Simulation summary

| Crystal | Space group | System | Theory | Remark | Result | expt. |
|---|---|---|---|---|---|---|
| hexagonal NaNbS2 | P6_3/mmc | - | HSE06 | - | calculated Eg (direct) 1.75 eV | - |
| Sc2TeSe2 | Immm | - | AMSET without the carriers' screening of phonons (r²SCAN's bands fitted to HSE06's, with spin-orbit coupling) | - | n-type carrier mobility at room temperature computed with AMSET 73 cm²/Vs; AMSET power factor at room temperature and optimal electron doping 11.6 μW/(cm K²); Seebeck coefficient calculated with AMSET at room temperature and an electron concentration of 10¹⁹ cm⁻³ -292 μV K⁻¹; maximum n-type thermoelectric figure of merit at room temperature for an assumed κL 0.28; AMSET electron mobility along the second-best axis at room temperature 68 cm²/Vs; intrinsic electron–polar-phonon scattering rate at room temperature 51.8 per ps | - |
| tetragonal BePt4S5 | I-4m2 | - | r2SCAN | - | formation energy -0.7 eV/atom | - |
| hexagonal GaHf2(CN2)N3 | P-6m2 | - | HSE06 | - | calculated Eg (direct) 3.16 eV | - |
| tetragonal Zn2GeTe4 | I-4 | - | r²SCAN+rVV10 | - | formation energy -0.3 eV/atom | - |
| orthorhombic tin(IV) oxide | Pbcn | - | r2SCAN | - | mean atomic volume 12 Å^3/atom | SnO2 (P42/mnm): volume = 11.91 Å³/atom (diffraction) |
| FeAlN2 | P-4m2 | - | r2SCAN | - | calculated bandgap 0.6 eV | - |
| tetragonal Sr2RhVO6 | I4/m | - | r²SCAN+U | - | low-frequency dielectric constant 53 | - |
| tetragonal MgTiN2 | I-42d | - | r2SCAN | - | r2SCAN high-frequency relative permittivity 6.08 | - |
| half-Heusler TiNiSb | - | - | r²SCAN+rVV10 | - | maximum on-site magnetic moment 0.41 μB; saturation magnetization 0.00 T; abs((N_↑ − N_↓)/(N_↑ + N_↓)) at EF 0.00 %; energy by which FM order is favored over the best competing order -7 meV per magnetic atom | - |
| tetragonal Ga2GeTe | I-42d | - | r²SCANh | - | net magnetization 0.0 μB/atom | - |
| (111) fluorite-type copper dialuminide surface | - | - | PBEsol | - | vacuum work function 4.4 eV | - |
| triclinic LiMoO2 | P-1 | - | strained cells' stresses (r²SCAN) | - | longitudinal elastic constant supplied to AMSET 299 GPa | - |
| BaZr2N3 | P-3m1 | - | r2SCAN | - | hyperbolic window width ΔE 0.00 eV; chroma 22; CIE 1976 lightness (L*) 43; a* -1; CIELAB yellow-blue coordinate b* -22; lowest principal plasma energy 2.61 eV | - |
| monoclinic Se2S | C2 | temperature: 300 | r²SCAN+rVV10 | - | c-axis lattice thermal conductivity at room temperature from the Boltzmann transport equation with r2SCAN 3.87 W/mK | - |
| trigonal Li2VO2 | P-3m1 | - | r²SCAN+U | - | shear modulus of elasticity 87 GPa; Young's modulus of elasticity 211 GPa | - |
| tetragonal ZrPd5Si | P4/mmm | - | r2SCAN | - | root-mean-square Fermi speed ⟨v_F²⟩^(1/2) 4.64 10⁵ m/s; intraband plasma frequency for a-axis polarisation 3.01 eV; ωp (E ∥ b) 3.01 eV; plasma energy along the c direction 2.76 eV | - |
| tetragonal ZnSi7As2 | I-4m2 | - | r²SCAN with independent particles and HSE06's gap | - | polarization anisotropy of the absorption onset 0.22 eV; high-frequency dielectric constant ε∞ in the independent-particle approximation 10.95; maximum theoretical power conversion efficiency (PCE) of a solar absorber layer 500 nm thick 13.1 %; α(589 nm) 2.68 per μm | - |
| murdochite (PbCu6O8) | - | temperature: 300, grain: 50 | Boltzmann equation in r²SCAN+U | without scattering by spins | κl,avg (300 K, phonon BTE, r2SCAN+U) 15.47 W/mK; lattice thermal conductivity along the least conductive direction at room temperature (BTE, r2SCAN+U) 15.47 W/mK; r2SCAN+U Boltzmann-transport phonon thermal conductivity anisotropy factor (highest/lowest direction) at room temperature 1.00; average lattice thermal conductivity at room temperature for a grain size of 50 nm (r2SCAN+U) 5.8 W/mK | - |
| (111) chalcopyrite BeGeN2 surface | - | - | r²SCAN+rVV10 | may be polar | surface energy γ 3.1 J m-2 | - |
| GdAu3O6 | C2/m | - | r2SCAN | the magnetic order is undecided | net magnetization 0.7 μB/atom | - |
| Zr5O2 | C2/c | - | isotropic Eliashberg theory in r²SCAN | - | superconducting transition temperature from isotropic Eliashberg theory 0.0 K | - |
| tetragonal MgIn2GeN4 | I-4 | - | an optimally tuned hybrid (PBE-based, with a spin-orbit correction) | - | calculated energy difference ΔEg between the smallest direct and fundamental band gaps using the optimally tuned (OT) hybrid 0.00 eV | - |
| orthorhombic RbLi3Lu2O5 | Cmcm | - | HSE06 | - | mean atomic volume 13 Å^3/atom | - |
| delafossite copper aluminum dioxide | R-3m | temperature: 300, mass of: Al, mass: 70.0 | Boltzmann equation in the hybrid HSE06, with Al's mass set to 70 | - | κC/(κP + κC) at room temperature (phonon BTE, HSE06, mass substitution on one element) 0.25 %; proportion of heat-carrying phonon scattering due to 4-phonon interactions at room temperature (Peierls-Boltzmann equation, HSE06 hybrid functional, one element assigned a different mass) 8.8 %; MFP above which phonons carry half of the heat at room temperature (HSE06 Boltzmann transport, mass of one element altered) 179.8 nm; a-axis lattice thermal conductivity at room temperature (BTE, HSE06, atomic mass of one element modified) 39.12 W/mK; b-axis lattice thermal conductivity κ_lat at room temperature with mass substitution on one element (HSE06, phonon BTE) 39.12 W/mK; HSE06 phonon thermal conductivity in the c direction at room temperature from the Boltzmann transport equation with the mass of one atomic species changed 63.70 W/mK | - |
| hexagonal dipalladium silicide | P-62m | - | PBEsol | - | product of bulk resistivity and electron mean free path 19.2 10⁻¹⁶ Ω m²; ρλ along the best axis 14.6 10⁻¹⁶ Ω m²; highest ρλ among the transport axes 22.7 10⁻¹⁶ Ω m²; current spin polarization (I_maj − I_min)/(I_maj + I_min) 0.00 % | - |
| Cd3ZnSn4As8 | P-4 | (110) surface | r²SCAN+rVV10 | - | surface energy γ 0.7 J m-2 | - |
| Pr3Th4N7 | R3 | - | r²SCAN, from the optical spectrum | - | plasma frequency ωp of the free electrons 4.48 eV | - |
| rhombohedral Co3Te8 | R-3 | - | r²SCAN+rVV10 | - | maximum on-site magnetic moment 0.52 μB; saturation magnetization 0.04 T; abs((N_↑ − N_↓)/(N_↑ + N_↓)) at EF 84 %; energy by which FM order is favored over the best competing order 5 meV per magnetic atom | - |
| tetragonal CoZnInGa | P4_2nm | - | r2SCAN | - | shear modulus of elasticity 51 GPa; Young's modulus of elasticity 130 GPa | - |
| cubic VRe | Pm-3m | - | r2SCAN | - | net magnetization 0.0 μB/atom | - |
| tetragonal Mn2Co4GeSi | P4/mmm | - | r2SCAN | - | maximum on-site magnetic moment 3.21 μB; saturation magnetization 1.30 T; abs((N_↑ − N_↓)/(N_↑ + N_↓)) at EF 98 %; energy by which FM order is favored over the best competing order 166 meV per magnetic atom | - |